Simulation summary

Crystal & Space group & Case & experimental value & Theory & Remark & Result \\
\hline
magnesium copper zinc oxide Mg$_2$CuZnO$_4$ & Amm2 & - & - & PBE & - & density of states within about 0.2 eV of the Fermi level 0.472 states/eV per atom; spin polarisation near the Fermi level -92.79 %; largest spin moment on one atom 0.604 μB \\
c-silicon & - & - & highest zone-centre phonon = 521 cm⁻¹ (at room temperature, by Raman spectroscopy) & RPBE & without LO-TO splitting & highest zone-center phonon 498 cm-1 \\
ordered FeGa$_{0.6}$Al$_{0.4}$ & C2/m & - & - & MACE-MPA-0 (machine-learned potential) & without LO-TO splitting & highest zone-center phonon 296 cm-1 \\
zirconium vanadium fluoride ZrVF$_6$ & I4/mmm & - & - & PBEsol & - & formation energy -3.3 eV/atom \\
GaAl2 & P-3m1 & -1.2% biaxial strain in the (0001) plane & - & PBEsol & doubtful: the k-mesh, or the interpolation on it, may be too coarse & lowest optical phonon at the zone centre (negative if imaginary) 69.22 cm⁻¹ \\
ordered Si$_{0.5}$Ge$_{0.5}$ & P$\bar{6}$m2 & - & - & optB88-vdW & - & elastic constant C33 169.1 GPa; elastic constant C44 46.58 GPa; Poisson's ratio (Hill average) 0.192; Vickers hardness (empirical estimate) 8.384 GPa; longitudinal speed of sound in a polycrystal 6.207 km/s; transverse speed of sound in a polycrystal 3.832 km/s \\
Cr2O3 & R-3c & - & ordered moment = 2.8 μB (corundum, for Cr, neutron diffraction) & r2SCAN & - & largest spin moment on one atom 2.795 μB \\
rutile vanadium dioxide & - & - & - & PBE+D2 & - & density of states within about 0.4 eV of the Fermi level 0.545 states/eV per atom; spin polarisation near the Fermi level 85.59 %; largest spin moment on one atom 0.841 μB \\
ordered Sn$_{0.5}$Ge$_{0.5}$S & Pmn2$_1$ & +5.4% shear deformation between [001] and [100] & - & rev-vdW-DF2 & doubtful: the k-points may have missed a band edge, or a crossing of bands & electron effective mass 0.25 m_e \\
tin silicide SnSi$_5$ & I$\bar{4}$m2 & - & - & PET-MAD-S 1.6 (machine-learned potential) & - & bulk modulus 77 GPa \\
Ta$_2$O$_5$ (tantalum pentoxide) & C2/m & - & Ta2O5 (Amm2): band gap = 4.0 eV (powder, diffuse reflectance) & PBE0 & - & theoretical smallest direct gap 5.553 eV \\
alpha-TeO2 & P41212 & -3.6% uniaxial strain along [110] & - & r2SCAN & - & hole mass (harmonic mean over directions) 1.647 m_e; energy relative to the unstrained cell 7.798 meV/atom; uniaxial stress, positive in tension -4.540 GPa \\
InGaAl2Se6 & R3 & - & - & LDA (VWN) & doubtful: the gap is so narrow that the bands may be crossed or inverted & theoretical smallest direct gap 0.226 eV \\
zinc-blende GaBi & F-43m & - & - & PW91 & - & density of states within about 0.2 eV of the Fermi level 0.093 states/eV per atom \\
pyrite-type tin dioxide & - & at 6 GPa & SnO2 (P42/mnm) at ambient pressure: electron mass = 0.3 m_e (density-of-states) & PBEsol+D3 & - & electron effective mass 0.11 m_e \\
C$_6$Si$_5$Ti & P3m1 & - & - & GFN1-xTB (tight binding) & - & hole mass (harmonic mean over directions) 1.309 m_e \\
CsCl-type IrZr & - & - & a = 3.318 Å (B2) & PBE & - & density 13.06 g/cm³; mean distance to the nearest neighbour 2.861 Å; lattice constant a 3.303 Å; mean distance from the Ir site to its 8 nearest neighbours 2.861 Å \\
rock salt niobium carbide & - & cell parameters taken from NbN & - & MS2 & - & density of states within about 0.2 eV of the Fermi level 0.337 states/eV per atom; mean Fermi velocity 8.655 10⁵ m/s \\
Ge$_2$Sc$_2$Te$_5$ & P$\bar{3}$m1 & - & - & LDA & without LO-TO splitting & highest zone-center phonon 248 cm-1 \\
In2AlAs2Sb & P3m1 & -2.4% biaxial strain in the (0001) plane & - & PBEsol & - & volume 27 Å³/atom \\
Ge$_2$Sb$_2$Te$_5$ (GST) & P$\bar{1}$ & - & - & HSE03 & doubtful: it includes the strain energy of another functional's geometry & energy relative to the Cm order 1.978 meV/atom \\
lanthanum yttrium aluminum oxide LaYAl$_2$O$_6$ & Imm2 & - & - & LDA & - & volume 10 Å³/atom \\
ordered Ba$_{0.5}$Sr$_{0.5}$SnS$_3$ & P$\bar{6}$m2 & - & - & PBEsol & - & density 4.388 g/cm³; mean distance to the nearest neighbour 2.711 Å; lattice constant a 6.773 Å; lattice constant c 6.237 Å; mean distance from the Sn site to its 6 nearest neighbours 2.542 Å \\
cubic indium phosphide & F$\bar{4}$3m & under biaxial strain of +2% in the (001) plane & unstrained InP (F-43m): volume = 25.41 Å³/atom (diffraction) & PBE & - & volume 27 Å³/atom \\
GeBiSbTe₄ & - & two-dimensional crystal, -1% uniaxial strain in its plane, at right angles to a shortest lattice vector & - & PBE & - & energy relative to the unstrained cell 0.613 meV/atom; uniaxial stress, positive in tension -0.782 N/m \\
ordered CsTlBr$_{1.5}$Cl$_{1.5}$ & Fmm2 & -1.6% uniaxial deformation along [010] & - & r²SCAN0 & - & theoretical band gap 2.0 eV \\
iron silicide Fe$_2$Si$_3$ & P$\bar{4}$c2 & - & - & PBEsol & - & volume 12 Å³/atom \\
LuVS4 & I41/amd & -2% uniaxial strain along [110] & - & PET-OMat-S+D3(BJ) (machine-learned potential) & - & volume 22 Å³/atom \\
CMoNNb & R3m & at 6 GPa & - & PBE & - & lattice constant a 3.118 Å; lattice constant c 15.20 Å; density 8.366 g/cm³; mean distance to the nearest neighbour 2.135 Å; shortest distance from Nb to its first shell of neighbours 2.182 Å; longest distance from Nb to its first shell of neighbours 2.201 Å \\
ordered Hg$_{0.5}$Zn$_{0.5}$Se$_{0.5}$Te$_{0.5}$ & R3m & +1% uniaxial deformation along [11$\bar{2}$0] & - & Stillinger-Weber (force field) & - & lowest optical phonon at the zone centre (negative if imaginary) 56.27 cm⁻¹ \\
ordered Sn$_{0.5}$Ge$_{0.5}$S$_2$ & - & 2D slab & - & HSE06 & - & ionization potential 7.2 eV \\
beta-silicon nitride & - & under biaxial strain of +1% in the (10$\bar{1}$0) plane & Si3N4 (amorphous): electron mass = 0.5 m_e (film, approximate value) & PBE+D3(BJ) & - & electron effective mass 0.50 m_e \\